Crystal & Space group & Theory & Remark & Result & experiment \\
\hline
Mg3BeH4F4 & C2 & DFT (PBEsol) & - & volume 19 Å³ per atom & - \\
Ba$_2$TiPbO$_6$ & Fm$\bar{3}$m & DFT (PBEsol) & without LO-TO splitting & highest zone-center phonon frequency 730 cm⁻¹ & - \\
fluorite-type silica & - & BKS (force field) & - & energy relative to the P41212 structure 749.7 meV/atom & - \\
Mg$_5$TiAl$_2$ & C222 & SOGGA & - & volume 19 Å³ per atom & - \\
ordered Mg$_{0.25}$Zn$_{0.75}$S & P$\bar{4}$3m & M06-HF & - & theoretical band gap 8.4 eV & Mg0.25Zn0.75S (alloy, P63mc): band gap 3.95 eV (film, 300 K, optical transmission) \\
BaMgBiF & P4/nmm & r2SCAN meta-GGA & - & lowest optical phonon at the zone centre (negative if imaginary) 57.60 cm⁻¹; mean electronic relative permittivity 7.149; long-wavelength refractive index (mean over directions) 2.674 & - \\
Pb$_3$ZnSe$_2$Te$_2$ & R3m & B3LYP & - & theoretical smallest direct gap 1.373 eV & - \\
SnSi$_2$Ge$_3$ & Imm2 & DFT (PBEsol) & - & lowest optical phonon at the zone centre (negative if imaginary) 64.21 cm⁻¹; mean lattice thermal conductivity at 300 K 26.86 W/(m K); mean lattice thermal conductivity at 300 K with a single isotope of each element 31.13 W/(m K) & - \\